First-principles data

crystal	space group	case	method	remark	result	experiment
Zn2Ge2P3Sb	C2	-	r2SCAN+SOC	-	mean atomic volume 21.8 Å³/atom	-
MoSnO<sub>4</sub>	P2<sub>1</sub>3, No. 198	-	PBEsol	without LO-TO splitting	highest Γ-point phonon frequency 916 cm⁻¹	MoSnO4 (P213): highest zone-centre phonon = 911 cm⁻¹ (nanostructure, Raman)
Mg2TeSe	P4/nmm	4 + 4 superlattice	PBEsol	-	mean atomic volume 23.1 Å³/atom	-
MgPt<sub>6</sub>Ga	P4/mmm, No. 123	-	MS2	-	mean atomic volume 14.7 Å³/atom	-
Rb<sub>3</sub>ICl<sub>2</sub>F<sub>6</sub>	C2/m, No. 12	-	HSE06	doubtful: it includes the strain energy of another functional's geometry	ΔE<sub>mix</sub> vs. R-3m RbClF<sub>2</sub> and R-3m RbIF<sub>2</sub> 3.009 meV atom⁻¹	-
In2CF2	P-3m1	-	HISS+SOC	-	mean atomic volume 12.8 Å³/atom	-
K<sub>4</sub>BeBi<sub>2</sub>	R-3m, No. 166	-	PET-OMat-S (machine-learned potential)	-	Voigt–Reuss–Hill shear modulus 3.63 GPa; modulus of elasticity (Hill average) 9.88 GPa; elastic modulus C<sub>11</sub> 20.91 GPa; elastic modulus C<sub>12</sub> 7.64 GPa; elastic modulus C<sub>13</sub> 4.90 GPa; elastic modulus C<sub>33</sub> 28.77 GPa	-
Cu<sub>2</sub>HgSnSe<sub>2</sub>Te<sub>2</sub>	Fmm2, No. 42	-	HSE06	-	formation enthalpy -0.32 eV atom⁻¹	-
SnSiP<sub>2</sub>	I-42d, No. 122	-	vdW-DF	without LO-TO splitting	highest Γ-point phonon frequency 449 cm⁻¹	-
KBiSSe	R3m	-	HSE06	-	calculated direct gap E<sub>g</sub>,dir 2.334 eV	-
KTlS	P3m1, No. 156	-	PET-OMat-S (machine-learned potential)	-	softest optical mode frequency at q = 0 (negative if unstable) 76.99 cm⁻¹	-
Mo2ZrCN2	I4/mmm	-	HSE06	-	mean atomic volume 10.7 Å³/atom	-
rutile HfO<sub>2</sub>	-	-	r²SCAN	-	unit-cell edge length c 3.220 Å; nearest-neighbor distance averaged over all atoms 2.087 Å; mean nearest-neighbour (NN) distance of hafnium for a coordination number of 6 2.090 Å	-
CaAgAs	F-43m, No. 216	with the lattice vectors of CaAgSb	AM05	-	calculated band-gap energy 0.00 eV	-
ZrMo<sub>2</sub>SiC<sub>4</sub>	P3m1, No. 156	-0.5% equibiaxial strain in (10-10)	r²SCAN	without LO-TO splitting	highest Γ-point phonon frequency 773 cm⁻¹	-
GeO<sub>2</sub>	C2/c, No. 15	-	r2SCAN+D3(BJ)-ATM	-	average high-frequency dielectric constant 2.969; polarization-averaged long-wavelength refractive index 1.723	GeO2 (P42/mnm): electronic permittivity = 4.4 (along c); GeO2 (phase not stated): refractive index = 1.708 (at 589 nm, cation coordination 4, mean if anisotropic)